{"formula": "YAuO₂", "sg": "P6₃/mmc", "xc": "PBE", "remark": "without LO-TO splitting", "highest optical phonon frequency at Γ [cm-1]": 655}
{"formula": "CoNiSi4", "sg": "R-3m", "case": "+4.5% uniaxial strain along [0001], other dimensions held", "xc": "GFN1-xTB (tight binding)", "ΔE vs. the undeformed cell [meV atom⁻¹]": 13.58, "applied uniaxial stress (σ > 0 for tension) [GPa]": 5.850}
{"formula": "Ag", "sg": "Fm-3m", "experiment": "shear modulus = 28 GPa (fcc), Young's modulus = 75.8 GPa (fcc), C11 = 122.2 GPa (fcc, single crystal, 298 K), C12 = 93.4 GPa (fcc, 298 K), C44 = 45.4 GPa (fcc, single crystal, 298 K, adiabatic)", "xc": "r2SCAN", "mean carrier speed at the Fermi energy [10⁵ m/s]": 14.66, "polycrystalline shear modulus in the Voigt-Reuss-Hill approximation [GPa]": 30.41, "VRH-averaged elastic modulus E [GPa]": 83.18, "c11 [GPa]": 126.4, "c12 [GPa]": 94.03, "c44 [GPa]": 46.33}
{"formula": "antimony trioxide", "sg": "Fdd2", "experiment": "Sb2O3 (Fd-3m): volume = 17.10 Å³/atom (diffraction)", "xc": "PET-MAD-S 1.6 (machine-learned potential)", "volume per atom [Å^3/atom]": 21.6}
{"formula": "Ni₃CuBi₂", "sg": "P6̄m2", "xc": "PBE", "mass per unit volume [g/cc]": 11.03, "avg. NN distance rNN [angstrom]": 2.668, "a [angstrom]": 4.541, "c-axis lattice parameter [angstrom]": 5.543, "⟨d⟩ from the Bi site to its 11 NNs [angstrom]": 2.836}
{"formula": "V6AgO15", "sg": "Cm", "xc": "r2SCAN", "magnetization M [μB per atom]": 0.04}
{"formula": "ZrPtS₂Se₂", "sg": "P2/m", "xc": "PBE+D3(BJ)", "compression modulus [GPa]": 39}
{"formula": "K4CrPtF12", "sg": "R-3m", "case": "+1.5% biaxial strain in the (0001) plane", "xc": "HSEsol", "magnetization M [μB per atom]": 0.11}
{"formula": "TaTi₃Si₄", "sg": "Pmmm", "case": "uniaxial strain ε = -3% along [100]", "xc": "PBEsol", "a [angstrom]": 3.448, "b-axis length [angstrom]": 4.332, "c-axis lattice parameter [angstrom]": 7.681, "mass per unit volume [g/cc]": 6.325, "avg. NN distance rNN [angstrom]": 2.572, "shortest Si nearest-neighbour distance [angstrom]": 2.553}
{"formula": "Ba₂HfO₄", "sg": "I4/mmm", "case": "uniaxial strain ε = -1% along [001]", "xc": "PBEsol", "ΔE vs. the undeformed cell [meV atom⁻¹]": 1.010, "applied uniaxial stress (σ > 0 for tension) [GPa]": -1.828}
{"formula": "Mg₃CdZn₂O₆", "sg": "P3m1", "xc": "PBEsol", "effective mass of electrons [m_0]": 0.29}
{"formula": "2H-SiGe", "case": "(0001) in-plane biaxial strain of +3%", "experiment": "Si0.5Ge0.5 (alloy, amorphous): optical gap = 1.45 eV (film, hydrogenated a-Si,Ge:H, about 50 at.% Ge, glow discharge, Tauc plot)", "xc": "PBE0", "computed energy gap [eV]": 1.25}
{"formula": "PtAu2", "sg": "I4/mmm", "xc": "TPSS", "density of states within about 0.2 eV of the Fermi energy [states/eV per atom]": 0.442, "mean carrier speed at the Fermi energy [10⁵ m/s]": 7.826}
{"formula": "WMoTe₄", "case": "sheet, +1.2% in-plane biaxial strain", "xc": "PBE", "computed minimum direct band gap [eV]": 0.918}
{"formula": "Li₇Mn₄CoO₁₂", "sg": "C2", "case": "(001) in-plane biaxial strain of +2%", "xc": "LDA", "remark": "not the ground state", "magnetization M [μB per atom]": 0.57}
{"formula": "BiGeSbTe4", "sg": "I-4m2", "xc": "SevenNet-0 (machine-learned potential)", "formation energy [eV per atom]": -0.08}
{"formula": "CaPbZrHfO6", "sg": "I-4", "xc": "MACE-MPA-0+D3(BJ) (machine-learned potential)", "remark": "without LO-TO splitting", "highest optical phonon frequency at Γ [cm-1]": 787}
{"formula": "ZrPdS4", "sg": "P2/m", "case": "-1.2% biaxial strain in the (100) plane", "xc": "r²SCAN+rVV10", "computed energy gap [eV]": 0.31}
{"formula": "SnGeSe₂", "sg": "Pmn2₁", "xc": "HSE06@PBE", "computed minimum direct band gap [eV]": 1.177}
{"formula": "KNaGeAs2", "sg": "Ima2", "xc": "PBEsol", "remark": "doubtful", "effective mass of electrons [m_0]": 0.13}
{"formula": "full-Heusler MnFe₂Si", "case": "uniaxial strain ε = -2% along [111]", "xc": "PET-OMat-S (machine-learned potential)", "ΔE vs. the undeformed cell [meV atom⁻¹]": 6.217, "applied uniaxial stress (σ > 0 for tension) [GPa]": -9.253}
{"formula": "AlBNAs", "sg": "R3m", "xc": "r2SCAN", "volume per atom [Å^3/atom]": 12.4}
{"formula": "Si₅C₃Ge₂", "sg": "Imm2", "xc": "LDA", "density of states within about 0.2 eV of the Fermi energy [states/eV per atom]": 0.189}
{"formula": "Y2ScBN4", "sg": "Pmm2", "xc": "PET-OMat-S (machine-learned potential)", "remark": "without LO-TO splitting", "highest optical phonon frequency at Γ [cm-1]": 991}
{"formula": "cubic Laves phase Au₂Pb", "experiment": "volume = 20.75 Å³/atom (diffraction)", "xc": "PET-OMat-S (machine-learned potential)", "volume per atom [Å^3/atom]": 22.2}
{"formula": "MoTiTe₄", "sg": "P4/mmm", "xc": "PBEsol", "a [angstrom]": 4.738, "c-axis lattice parameter [angstrom]": 6.666, "mass per unit volume [g/cc]": 7.258, "avg. NN distance rNN [angstrom]": 2.884, "shortest Ti nearest-neighbour distance [angstrom]": 2.915, "distance from titanium to the furthest atom in its first coordination sphere [angstrom]": 2.915}
{"formula": "tungsten mononitride", "sg": "P6₃mc", "experiment": "WN (P-6m2): volume = 10.23 Å³/atom (diffraction)", "xc": "MACE-MPA-0 (machine-learned potential)", "volume per atom [Å^3/atom]": 12.0}
{"formula": "W₃MoS₄Se₄", "sg": "P3m1", "case": "(0001) in-plane biaxial strain of -3%", "xc": "PBE+D3(BJ)", "relative change in the (0001) interplanar spacing [%]": 1.112}
{"formula": "HfNi5", "sg": "F-43m", "case": "+3% shear strain between [110] and [001]", "xc": "SevenNet-0 (machine-learned potential)", "ΔE vs. the undeformed cell [meV atom⁻¹]": 2.709, "τ_shear [GPa]": 2.345}
{"formula": "KCrH₃", "sg": "Pm3̄m", "xc": "r2SCAN", "lowest optical phonon frequency at Γ (imaginary shown as negative) [cm-1]": 181.4}
{"formula": "Sc₂InAlO₆", "sg": "R3", "case": "(0001) in-plane biaxial strain of -2%", "xc": "mBJ", "remark": "doubtful", "harmonic average of the effective mass of holes over crystal directions [m_0]": 3.687}
{"formula": "MgZnSe₂", "sg": "P3m1", "case": "uniaxial strain ε = +1.5% along [0001]", "xc": "PBEsol+D3", "ΔE vs. the undeformed cell [meV atom⁻¹]": 1.274, "applied uniaxial stress (σ > 0 for tension) [GPa]": 1.130}